Simulation summary

Crystal & Symmetry & Case & Functional & Remark & Result & experiment \\
\hline
orthorhombic TaAu & Pmmn & - & MACE-MPA-0 (machine-learned potential) & doubtful: it relaxed to a cell whose proportions differ from the given one's by over 8% & bulk modulus 203 GPa & - \\
cubic ZrCuPdAl & F$\bar{4}$3m & using the ZrIrPdAl cell parameters & r2SCAN+D3(BJ)-ATM & - & density of states within about 0.2 eV of the Fermi level 0.385 states/eV per atom; mean Fermi velocity 4.699 10⁵ m/s; Drude plasma energy (mean over directions) 3.837 eV; resistivity times mean free path, ρλ (mean over directions) 17.17 10⁻¹⁶ Ω m² & - \\
In5P4Sb & I-4m2 & -1% biaxial strain in the (001) plane & HSE & - & calculated band gap 0.72 eV & - \\
tetragonal MoRh$_3$Al$_2$ & P4/mmm & - & PET-OMat-S (machine-learned potential) & - & elastic constant C44 144.0 GPa; Poisson's ratio (Hill average) 0.263; longitudinal speed of sound in a polycrystal 6.409 km/s; transverse speed of sound in a polycrystal 3.636 km/s; elastic Debye temperature 500.7 K & - \\
W2Au3Zn & P4/mmm & - & GGA-PBEsol & - & density of states within about 0.2 eV of the Fermi level 0.581 states/eV per atom; shear modulus (Hill average) 56.93 GPa; Young's modulus (Hill average) 156.8 GPa; elastic constant C11 301.2 GPa; elastic constant C12 166.3 GPa; elastic constant C13 183.5 GPa & - \\
Mg2SiGeSb4 & I-4 & - & r²SCAN & - & energy of formation -0.13 eV/atom & - \\
triclinic manganese tungsten oxide & P$\bar{1}$ & on the lattice of CuWO4 & r²SCAN & doubtful: two programs disagree under PBEsol & largest spin moment on one atom 4.173 μB & unstrained MnWO4 (wolframite, monoclinic P2/c): ordered moment 4.5 μB (for Mn, 9 K, neutron diffraction) \\
B20 NiSi & P2$_1$3 & uniaxial [001] strain of -1.2% & PET-MAD-S 1.6 (machine-learned potential) & - & volume 11.2 Å³/atom & unstrained NiSi (Pnma): volume 12.09 Å³/atom (diffraction) \\